First-principles data

At the HISS level, Co3Si in P63/mmc (+1.2% strain applied along the [0001] axis) shows a density of states within about 0.2 eV of the Fermi level of 0.439 states/eV per atom, an energy relative to the unstrained cell of 2.174 meV/atom and a uniaxial stress, positive in tension of 6.082 GPa. At the WC level, ordered Zr1.5Hf0.5N in Amm2 (using the Zr3TiN2 cell parameters) shows a density of states within about 0.2 eV of the Fermi level of 0.505 states/eV per atom. According to BEEF-vdW, Ir5Co3 in P4/mmm has a density of states within about 0.2 eV of the Fermi level of 1.295 states/eV per atom, a spin polarisation near the Fermi level of -7.74 % and a largest spin moment on one atom of 1.376 μB. According to r²SCAN+SOC, Nb3Cr in P4/mmm has a density of states within about 0.2 eV of the Fermi level of 1.132 states/eV per atom. According to WC, Pt2CuZn in Pmmm has a density of states within about 0.2 eV of the Fermi level of 0.350 states/eV per atom and a mean Fermi velocity of 7.211 10⁵ m/s. According to DFT-HSE06, InZnAsO in R-3m has a density of states within about 0.2 eV of the Fermi level of 0.151 states/eV per atom. At the DFT (LDA) level, 1T-tantalum disulphide ((0001)-plane biaxial strain: -1.2%) shows a density of states within about 0.2 eV of the Fermi level of 0.416 states/eV per atom, a mean Fermi velocity of 6.203 10⁵ m/s, an energy relative to the unstrained cell of 3.430 meV/atom and a mean in-plane stress, positive in tension of -2.895 GPa. According to HSEsol+SOC, Nb4Ge3Sn in Pm has a density of states within about 0.2 eV of the Fermi level of 0.448 states/eV per atom. According to DFT-r2SCAN, Sn3PbSi2 in Imm2 ((100)-plane biaxial strain: +1.2%) has a density of states within about 0.2 eV of the Fermi level of 0.067 states/eV per atom, an energy relative to the unstrained cell of 2.754 meV/atom and a mean in-plane stress, positive in tension of 1.166 GPa. At the DFT-HSE06 level, La2NiInC in P4/mmm (remark: doubtful: a missing or small moment may come from starting with too little spin, or none) shows a density of states within about 0.2 eV of the Fermi level of 0.666 states/eV per atom. At the DFT-r2SCAN level, ordered Mg0.75Cd0.25 in Pm-3m shows a density of states within about 0.2 eV of the Fermi level of 0.383 states/eV per atom, a Drude plasma energy (mean over directions) of 8.024 eV and a resistivity times mean free path, ρλ (mean over directions) of 9.380 10⁻¹⁶ Ω m². At the DFT-r2SCAN level, delafossite PdCoO2 in R-3m (+1.5% uniaxial strain along [0001]) shows a density of states within about 0.2 eV of the Fermi level of 0.131 states/eV per atom, a Drude plasma energy (mean over directions) of 3.662 eV, a Drude plasma energy (in the basal plane) of 4.480 eV, a resistivity times mean free path, ρλ (mean over directions) of 23.35 10⁻¹⁶ Ω m², a resistivity times mean free path, ρλ (in the basal plane) of 15.59 10⁻¹⁶ Ω m² and an energy relative to the unstrained cell of 3.580 meV/atom. When unstrained PdCoO2 (R-3m) is measured, the plasma energy is 4.13 eV (in the basal plane, Drude-Lorentz fit to infrared conductivity). According to DFT-PBEsol, V2SbS in R3m has a density of states within about 0.2 eV of the Fermi level of 1.101 states/eV per atom, a mean Fermi velocity of 2.487 10⁵ m/s, a shear modulus (Hill average) of 42.94 GPa, a Young's modulus (Hill average) of 116.5 GPa, an elastic constant C11 of 198.6 GPa and an elastic constant C12 of 101.0 GPa. According to DFT-HSE06, niobium indium carbide in R-3m (using the Zr2InC cell parameters) has a density of states within about 0.2 eV of the Fermi level of 0.592 states/eV per atom and a mean Fermi velocity of 4.323 10⁵ m/s. At the DFT-PBEsol level, IrAu3 in I4/mmm (using the IrPt3 cell parameters) shows a density of states within about 0.2 eV of the Fermi level of 0.967 states/eV per atom, a mean Fermi velocity of 3.237 10⁵ m/s, a Drude plasma energy (mean over directions) of 5.363 eV, a Drude plasma energy (in the basal plane) of 5.663 eV, a Drude plasma energy (along c) of 4.705 eV and a resistivity times mean free path, ρλ (mean over directions) of 8.557 10⁻¹⁶ Ω m². According to revTPSS, MgYIr2In2 in P-3m1 has a density of states within about 0.2 eV of the Fermi level of 0.395 states/eV per atom. According to r²SCAN+rVV10, TiS in P63/mmc (-1.2% uniaxial strain along [1-100]) has a density of states within about 0.2 eV of the Fermi level of 0.568 states/eV per atom, a mean Fermi velocity of 2.751 10⁵ m/s, an energy relative to the unstrained cell of 0.897 meV/atom and a uniaxial stress, positive in tension of -1.831 GPa. According to DFT-HSE06, AlZnSn in P63mc has a density of states within about 0.2 eV of the Fermi level of 0.281 states/eV per atom. At the DFT-HSE06 level, NbWO4 in Cmmm shows a density of states within about 0.2 eV of the Fermi level of 0.359 states/eV per atom. According to v2-sregTM, CdNiOS in P4/nmm has a density of states within about 0.2 eV of the Fermi level of 0.481 states/eV per atom. According to DFT-PBEsol, TiAgCu in I4mm has a density of states within about 0.2 eV of the Fermi level of 0.631 states/eV per atom, a mean Fermi velocity of 2.170 10⁵ m/s, a spin polarisation near the Fermi level of -2.58 %, an elastic constant C11 of 155.1 GPa, an elastic constant C12 of 159.6 GPa and an elastic constant C13 of 111.5 GPa. According to DFT (LDA), BeCdGe2Bi4 in I-4 (on the lattice of BeCdSn2Bi4) has a density of states within about 0.2 eV of the Fermi level of 0.182 states/eV per atom. According to DFT-r2SCAN, NiAgGaAl in F-43m has a density of states within about 0.2 eV of the Fermi level of 0.233 states/eV per atom, a mean Fermi velocity of 10.96 10⁵ m/s, a Drude plasma energy (mean over directions) of 7.350 eV and a resistivity times mean free path, ρλ (mean over directions) of 10.09 10⁻¹⁶ Ω m². At the LDA (VWN) level, Nb2CuAl in I4/mmm shows a density of states within about 0.2 eV of the Fermi level of 0.559 states/eV per atom and a mean Fermi velocity of 4.642 10⁵ m/s. At the DFT-PBEsol level, Mg3YPd4 in P4/mmm shows a density of states within about 0.2 eV of the Fermi level of 0.356 states/eV per atom. According to DFT (LDA), VMoNbS6 in Cm (+1% biaxial strain in the (001) plane) has a density of states within about 0.2 eV of the Fermi level of 0.461 states/eV per atom, an energy relative to the unstrained cell of 3.028 meV/atom and a mean in-plane stress, positive in tension of 2.503 GPa. According to WC, Ba2Ag in I4/mmm has a density of states within about 0.2 eV of the Fermi level of 1.058 states/eV per atom and a mean Fermi velocity of 3.619 10⁵ m/s. According to DFT-PBEsol, Ti6PtAl2 in P-62m has a density of states within about 0.2 eV of the Fermi level of 1.022 states/eV per atom, a shear modulus (Hill average) of 61.06 GPa, a Young's modulus (Hill average) of 158.8 GPa, an elastic constant C11 of 220.5 GPa, an elastic constant C12 of 115.8 GPa and an elastic constant C13 of 81.60 GPa. At the DFT-r2SCAN level, LaSc2AlN4 in Pmmm (using the YSc2AlN4 cell parameters) shows a density of states within about 0.2 eV of the Fermi level of 0.105 states/eV per atom. According to HSEsol, Fe7Pt in Im-3m has a density of states within about 0.2 eV of the Fermi level of 0.478 states/eV per atom, a spin polarisation near the Fermi level of -56.08 %, an elastic constant C11 of 167.8 GPa, an elastic constant C12 of 246.2 GPa, an elastic constant C44 of -26.95 GPa and a largest spin moment on one atom of 3.120 μB. According to DFT-r2SCAN, La2RuP in Amm2 has a density of states within about 0.2 eV of the Fermi level of 0.700 states/eV per atom, a mean Fermi velocity of 2.966 10⁵ m/s, a Drude plasma energy (mean over directions) of 2.873 eV and a resistivity times mean free path, ρλ (mean over directions) of 20.86 10⁻¹⁶ Ω m². According to vdW-DF3-opt2, Sr3Al2SnGe in Imm2 has a density of states within about 0.2 eV of the Fermi level of 0.308 states/eV per atom.